Computed values

dhcp Pd [P63/mmc]; GFN1-xTB (tight binding); mean atomic volume 15.9 Å³/atom [experimental value: Pd (Fm-3m): volume = 14.75 Å³/atom (diffraction)]
Sc4NbTe4 [C2/m], on the lattice of Sc4SbTe4; DFT (PBEsol) (remark: without LO-TO splitting); ω_max(Γ) 253 cm⁻¹
Ta₄Nb₅ [#164], on the lattice of Ta4W5; DFT (r2SCAN); phonon-induced electrical resistivity parallel to the basal plane at 300 K 17.51 μΩ cm; 300 K lattice-scattering resistivity along c 17.97 μΩ cm; λep 1.108; electron mean free path at 300 K 2.955 nm
B2PAs [P-4m2], at 8 GPa; SOGGA11 (remark: doubtful); mean electronic dielectric constant ε∞ 9.977; direction-averaged n(0) 3.159
TaNbV₂O₁₀ [#38]; DFT (r2SCAN); a 6.897 Å; unit cell dimension b 6.915 Å; length of lattice vector c 9.049 Å; ρ_calc 4.123 g/cm3; mean nearest-neighbour distance 1.765 Å
Ti₃Se [#63], on the lattice of Ti3S; DFT (r2SCAN); calculated energy band gap 0.00 eV
In2Al3P5 [R3m], on the lattice of In2Al3As5; DFT (r2SCAN); calculated energy band gap 1.60 eV
WMo₂C₃ [#38]; DFT (LDA) (remark: doubtful: it includes the strain energy of another functional's geometry); enthalpy of formation -0.22 eV per atom
CuGaO₂ [#122]; HISS (remark: doubtful); calculated energy band gap 1.36 eV [experimental value: CuGaO2 (delafossite): optical gap = 3.6 eV (direct absorption edge)]
Zr₂Ti₃VO₂ [#44], -3.6% uniaxial strain along [010], other dimensions held; DFT (r2SCAN); mean nearest-neighbour distance 2.116 Å; shortest Zr nearest-neighbour distance 2.317 Å; maximum first-shell Zr–neighbour separation r_max 2.317 Å
Ag2ZnGeS2Se2 [Fmm2]; DFT (PBEsol) (remark: without LO-TO splitting); ω_max(Γ) 338 cm⁻¹
Sc₂HfN₃ [#71]; DFT (r2SCAN); N(E) within ~0.2 eV of EF 0.172 states/eV per atom; direction-averaged Drude plasma frequency 5.722 eV; directionally averaged resistivity–mean free path product 13.60 10⁻¹⁶ Ω m²